DFT results

Crystal  Space group  Case  measured  Method  Remark  Result
RbSr3Cu11FeO16  Cm  -  -  DFT-HSE06  -  formation energy from the elements -1.21 eV atom⁻¹
In15RhMo8O48  Cmm2  -  -  G0W0 with spin-orbit coupling  -  computed band gap Eg 1.35 eV
EuAg3MgIr3(SO4)8  C2/m  -  -  DFT-HSE06  -  computed band gap Eg 1.81 eV
Hg5Ga2Se8  I-4m2  -  -  DFT-HSE06  -  computed band gap Eg 0.80 eV
Cu2ZnSe2  P-4m2  (101) surface  -  DFT-r2SCAN  perhaps lowered by a distortion  surface formation energy 0.26 J/m²
germanium(IV) sulfide (GeS2)  P6_3mc  -  -  vdW-DF-cx  -  interlayer sliding barrier 1.58 meV/Å^2; barrier height for layer gliding (at the higher-barrier gap where there are two) 1.58 meV/Å^2
ε-indium monoselenide  -  -  band gap = 1.31 eV (4 K, near-band-edge photoluminescence peak)  DFT-HSE06  -  computed Eg (direct) 0.99 eV; bandgap calculated with spin–orbit coupling (SOC) 0.96 eV
γ-zinc dichloride  -  -  density = 3.09 g/cm³ (β, calculated from lattice parameters); ZnCl2 (phase not stated): cohesive energy = 789.14 kJ/mol, or 2.7263 eV per atom (enthalpy of atomisation at 298.15 K)  r²SCAN+rVV10  -  crystal density 3.20 g/cm^3; signed distance to the hull of all other phases (positive above) -740 meV atom⁻¹; energy of cohesion 2.86 eV atom⁻¹
KPd8Se4Br8  P-4m2  -  -  DFT-r2SCAN  -  crystal density 5.31 g/cm^3; signed distance to the hull of all other phases (positive above) 17 meV atom⁻¹; energy of cohesion 3.13 eV atom⁻¹; electronic density of states at the Fermi level N(EF) 0.31 per eV per atom
RbKVSeO5F  P2_1/c  -  -  DFT-r2SCAN  -  hole self-trapping energy 1.00 eV; STH level depth 2.58 eV
BaMgNi3O8  R-3m  -  -  r²SCAN+U  -  crystal density 4.36 g/cm^3; signed distance to the hull of all other phases (positive above) 54 meV atom⁻¹
Fe2AlB2  Pbam  -  -  DFT-r2SCAN  -  crystal density 5.95 g/cm^3; signed distance to the hull of all other phases (positive above) -57 meV atom⁻¹; energy of cohesion 5.38 eV atom⁻¹; electronic density of states at the Fermi level N(EF) 0.12 per eV per atom
NaLu6Pt7(3-2-12) slab  R-3  -  -  DFT-r2SCAN  -  vacuum work function 3.50 eV
LiMnVO4  Cmcm  -  -  r²SCAN+U  -  bulk modulus 100 GPa
Ba4GeTe2  I-42d  -  -  r²SCAN+rVV10  -  formation energy from the elements -1.48 eV atom⁻¹
HoCu4Ag  F-43m  -  -  DFT-r2SCAN  -  crystal density 9.98 g/cm^3; signed distance to the hull of all other phases (positive above) -47 meV atom⁻¹; electronic density of states at the Fermi level N(EF) 0.56 per eV per atom
BeRe3N6  Cmc2_1  -  -  DFT-r2SCAN  -  bulk modulus 188 GPa
BiSnTe3  R3m  -  -  r²SCAN+rVV10  -  formation energy from the elements -0.23 eV atom⁻¹
Y6Al2O  Fm-3m  -  -  DFT-r2SCAN  -  G 37 GPa; modulus of elasticity in tension 93 GPa
InSn3  I-42d  -  -  r²SCAN+rVV10  -  volume per atom 27.4 Å³/atom
W3Te2Se4  Cm  -  -  DFT-r2SCAN  -  G 22 GPa; modulus of elasticity in tension 53 GPa
Mg2GeTe4  Pnma  interstitial Ag atom  -  r²SCAN+rVV10  may include the filling of a band  binding energy Eb of one inserted Ag atom -0.70 eV
Cs3Sc2H9  R-3c  -  -  DFT-r2SCAN  -  volume per atom 19.4 Å³/atom
Al4AsP3  P6_3mc  -  -  DFT-r2SCAN  -  formation energy from the elements -0.71 eV atom⁻¹
LiAu3  I4/mmm  -  -  DFT-r2SCAN  -  formation energy from the elements -0.36 eV atom⁻¹
Sc3AsSe3  I4_132  -  -  r²SCAN+rVV10  -  bulk modulus 63 GPa
LiBa3TeF5  P4/nmm  -  -  DFT-r2SCAN  -  G 25 GPa; modulus of elasticity in tension 64 GPa
Cs2Y2Ti3O10  P21/c  -  -  r²SCAN+U+rVV10  -  G 49 GPa; modulus of elasticity in tension 123 GPa
Ba4Cu3O6Se  Im-3m  -  -  r²SCAN+U  -  bulk modulus 97 GPa
thorium monosilicide (ThSi)  I4_1/amd  (110) slab  -  r²SCAN+rVV10  -  vacuum work function 3.42 eV
Hf5Pb2B8  P-6m2  -  -  DFT-r2SCAN  -  G 75 GPa; modulus of elasticity in tension 184 GPa
Ni8Pt8B  I4/mmm  (111) surface  -  PET-MAD, on structures that it relaxed and DFT didn't  on the B side of (111), O next to B, H to Ni and Pt  MLIP energy of adjacent coadsorbed H2O fragments (MLIP-relaxed structures) -1.71 eV